Calculated properties

monoclinic Fe2NiO4 (space group C2/m, No. 12) by r2SCAN+U => volume 10.4 Å³ per atom
cubic Al2Mn3B3O12 (space group Ia-3d, No. 230) by r2SCAN+U => volume 8.2 Å³ per atom
rhombohedral DyNaS2 (space group R-3m, No. 166) by r2SCAN+rVV10 => volume 22.1 Å³ per atom
BaPtIn4 (space group Cmcm) by DFT-r2SCAN => volume 25.9 Å³ per atom
tetragonal TlRbSe2 (space group I4/mcm, No. 140) by r2SCAN+rVV10 => volume 30.5 Å³ per atom
K2MnF5 (space group C2/c) by r2SCAN+U+rVV10 => volume 15.9 Å³ per atom
tetragonal IrRhMn (space group I4mm, No. 107) by DFT-r2SCAN => volume 13.7 Å³ per atom
orthorhombic CuLiSi (space group Immm, No. 71) by DFT-r2SCAN => volume 12.9 Å³ per atom
LaRhAsO (space group P4/nmm) by DFT-PBE => volume 18.4 Å³ per atom
tetragonal Tc2CsAs2 (space group I4/mmm, No. 139) by DFT-r2SCAN => volume 24.0 Å³ per atom
rhombohedral Cs3OCl (space group R-3, No. 148) by DFT-r2SCAN => volume 38.6 Å³ per atom; vs experimental value: Cs3OCl (Pnma): volume 34.30 Å³/atom (diffraction)
C15 Ir2Ca (space group Fd-3m, No. 227) by DFT-PBE => volume 18.1 Å³ per atom